HSE06@PBE gives the (11-20) facet of KO<sub>3</sub>Cl phase II (t<sub>film</sub> = 8.6 Å) a CBM depth below vacuum of 0.8 eV. HSE gives the (110) surface of zinc-blende AlAs (space group F-43m) (16.2 Å film) a CBM depth below vacuum of 4.1 eV. Measurements on AlAs (F-43m) find an electron affinity of 3.5 eV (300 K). PBE+D3(BJ) gives the (10-10) surface of MgZnO2 (space group R-3m) (5.2 Å film) a CBM depth below vacuum of 3.3 eV. GGA-PBEsol gives the (001) facet of beta-InGaO<sub>3</sub> (t<sub>film</sub> = 17.7 Å) a CBM depth below vacuum of 5.9 eV. revPBE+D3(BJ) gives the (11-20) surface of In2PSb (space group P3m1) (8.9 Å film) a CBM depth below vacuum of 3.6 eV. PBE0@PBE gives a 2D sheet of orthorhombic germanium(II) sulfide (space group Pnma) (1L) a CBM depth below vacuum of 2.7 eV. In the lab, GeS (Pnma) shows an electron affinity of 4.11 eV (photoemission ionisation energy minus band gap). LDA gives a 2D sheet of α-germanium monoselenide (1L) a CBM depth below vacuum of 3.7 eV. Experimentally, GeSe (Pnma) has an electron affinity of 4.27 eV (ionisation energy less the band gap). HSE predicts that a (11-20) film of NaBiS2 (about 8 Å thick ({110} on the underlying cubic axes), with Sb for the outermost Bi) has a CBM depth below vacuum of 2.9 eV. r²SCAN gives the (010) facet of orthorhombic In<sub>3</sub>P<sub>2</sub>Sb (space group Imm2) (t<sub>film</sub> = 19.3 Å) a CBM depth below vacuum of 4.1 eV. GGA-PBEsol gives a (100)-oriented film of magnesium metasilicate (~10 Å thick, indexed on the ordered crystal's axes, outermost Si replaced by Ge) a CBM depth below vacuum of 4.0 eV. r²SCAN gives the (001) facet of beta-TaNO (t<sub>film</sub> = 7.7 Å) a CBM depth below vacuum of 4.9 eV. r2SCAN+D3(BJ) gives a 2D sheet of alpha-stannous oxide (1L) a CBM depth below vacuum of 2.3 eV. As measured, SnO (P4/nmm) has an electron affinity of 3.8 eV (printed film about 4 nm thick, UPS). GGA-PBEsol predicts that a (110)-oriented surface of Pb4TeSSe2 (space group P4mm) (6.1 Å film) has a CBM depth below vacuum of 3.3 eV. GGA-PBE predicts that the (001) surface of ScAlO3 perovskite (space group Pnma) (9.9 Å film) has a CBM depth below vacuum of 2.8 eV. PBEsol+D3(BJ) gives a 2D sheet of rhombohedral InGaSSe (space group R3m) (1L) (remark: doubtful) a CBM depth below vacuum of 4.3 eV. GGA-PBEsol gives the (001) surface of α-TeO2 (space group P41212) (5.6 Å film) a CBM depth below vacuum of 4.9 eV. HSE06@PBE gives the (100) facet of orthorhombic PbCdSe<sub>2</sub> (space group Pmn2<sub>1</sub>) (t<sub>film</sub> = 6.1 Å) a CBM depth below vacuum of 4.0 eV. HSE06@PBE gives a neutral N vacancy in a sheet of AlN (32-atom cell) a CBM depth below vacuum of 2.4 eV. r²SCAN predicts that the (010) facet of monoclinic lithium metaborate (t<sub>film</sub> = 6.6 Å) has a CBM depth below vacuum of 0.7 eV. GGA-PBEsol gives the (001) surface of RuTe2 (space group Pa-3) (9.6 Å film) a CBM depth below vacuum of 4.4 eV. PBEsol+D3(BJ) gives the (110) facet of tetragonal SrCaPBr (space group P4/mmm) (t<sub>film</sub> = 12.3 Å) a CBM depth below vacuum of 2.9 eV. GGA-PBEsol gives a 2D form of Ga3AlTeSeS2 (remark: doubtful) a CBM depth below vacuum of 4.1 eV. HSE06@PBE gives the (010) facet of monoclinic ZnSnAsP (space group Cc) (t<sub>film</sub> = 4.1 Å) a CBM depth below vacuum of 4.0 eV. r²SCAN predicts that the (110) surface of ZnSnSb2 (space group I-42d) (4.4 Å film) has a CBM depth below vacuum of 4.3 eV.